DFT results

[DFT (PBE)] tetragonal CaTiO3 (space group I4/mcm): density = 3.933 g/cm³, mean distance to the nearest neighbour = 2.059 Å, lattice constant a = 5.413 Å, lattice constant c = 7.834 Å, mean distance from the Ti site to its 6 nearest neighbours = 1.963 Å [measured: a = 5.498, c = 7.783 Å (tetragonal, high-temperature phase, between 1498 and 1634 K); CaTiO3 (orthorhombic, Pnma): density 4.1 g/cm³]
[DFT (PBEsol)] FeTi2Te3Se (space group Cm): density = 7.010 g/cm³, mean distance to the nearest neighbour = 2.549 Å, lattice constant a = 13.67 Å, lattice constant b = 3.630 Å, lattice constant c = 6.630 Å, β of the conventional cell = 117.9 °
[r2SCAN meta-GGA] monoclinic Ge3Sn3N8 (space group Pm, No. 6): density = 5.701 g/cm³, mean distance to the nearest neighbour = 1.908 Å, lattice constant a = 8.281 Å, lattice constant b = 3.261 Å, lattice constant c = 8.354 Å, β of the conventional cell = 117.6 °
[DFT (PBE)] cubic W7Nb (space group Im-3m, No. 229): density = 17.58 g/cm³, mean distance to the nearest neighbour = 2.766 Å, lattice constant a = 6.388 Å, mean distance from the W site to its 8 nearest neighbours = 2.766 Å
[DFT (PBE)] rhombohedral AlGa2InO6 (space group R3, No. 146), R3 order with 77% unlike pairs: density = 5.966 g/cm³, mean distance to the nearest neighbour = 1.955 Å, lattice constant a = 5.126 Å, lattice constant c = 27.69 Å
[DFT (PBE)] rhombohedral Hg3Cd4SeTe6 (space group R3m, No. 160): density = 6.294 g/cm³, mean distance to the nearest neighbour = 2.836 Å, lattice constant a = 4.662 Å, lattice constant c = 79.72 Å, mean distance from the Hg site to its 4 nearest neighbours = 2.872 Å
[DFT (PBE)] monoclinic GaIn3N4 (space group Cm, No. 8): density = 6.536 g/cm³, mean distance to the nearest neighbour = 2.074 Å, lattice constant a = 12.82 Å, lattice constant b = 3.485 Å, lattice constant c = 6.052 Å, β of the conventional cell = 117.9 °
[DFT (PBE)] monoclinic TiZrBiKO6 (space group Cm, No. 8): density = 4.575 g/cm³, mean distance to the nearest neighbour = 2.021 Å, lattice constant a = 11.21 Å, lattice constant b = 5.668 Å, lattice constant c = 6.057 Å, β of the conventional cell = 114.3 °
[DFT (PBEsol)] cubic SnSrO3 (space group Pm-3m, No. 221): density = 6.292 g/cm³, mean distance to the nearest neighbour = 2.200 Å, lattice constant a = 4.064 Å, mean distance from the Sn site to its 6 nearest neighbours = 2.032 Å [measured: SnSrO3 (perovskite, Pnma): density 6.434 g/cm³ (from unit-cell volume)]
[DFT (PBEsol)] NiC6 (space group P6/mmm): density = 3.805 g/cm³, mean distance to the nearest neighbour = 1.549 Å, lattice constant a = 4.322 Å, lattice constant c = 3.528 Å, mean distance from the Ni site to its 12 nearest neighbours = 2.282 Å
[DFT (PBE)] rhombohedral IrCo3Si4 (space group R3, No. 146): density = 8.589 g/cm³, mean distance to the nearest neighbour = 2.345 Å, lattice constant a = 6.403 Å, lattice constant c = 7.862 Å, mean distance from the Ir site to its 13 nearest neighbours = 2.622 Å
[DFT (PBEsol)] tetragonal Sc8O8STe3 (space group P4/mmm, No. 123): density = 4.884 g/cm³, mean distance to the nearest neighbour = 2.301 Å, lattice constant a = 3.653 Å, lattice constant c = 23.00 Å, mean distance from the Sc site to its 4 nearest neighbours = 2.077 Å
[DFT (PBEsol)] rhombohedral HgBaF4 (space group R-3m, No. 166): density = 6.791 g/cm³, mean distance to the nearest neighbour = 2.446 Å, lattice constant a = 4.188 Å, mean distance from the Hg site to its 8 nearest neighbours = 2.469 Å
[DFT (PBEsol)] cubic Au (space group Fm-3m, No. 225): density = 18.97 g/cm³, mean distance to the nearest neighbour = 2.900 Å, lattice constant a = 4.101 Å, mean distance from the Au site to its 12 nearest neighbours = 2.900 Å [measured: density 19.3 g/cm³ (native gold), a = 4.079 Å (cubic, 300 K)]
[DFT (PBEsol)] α-Ti (space group P63/mmc): density = 4.763 g/cm³, mean distance to the nearest neighbour = 2.838 Å, lattice constant a = 2.900 Å, lattice constant c = 4.583 Å, shortest distance from Ti to another atom = 2.838 Å [measured: density 4.5 g/cm³ (wire), a = 2.951 Å (alpha, hcp, powder, XRD)]
[DFT (PBEsol)] cubic Fe4YLa3O12 (space group Im-3m, No. 229): density = 7.028 g/cm³, mean distance to the nearest neighbour = 2.050 Å, lattice constant a = 7.578 Å, mean distance from the Fe site to its 6 nearest neighbours = 1.895 Å